Benchmark for Mg(H2PO2)2·6H2O (P42/nmc)

Volume: calculated: r2SCAN+rVV10 9.1 Å³/atom | experiment: 9.40 Å³/atom (295 K, diffraction)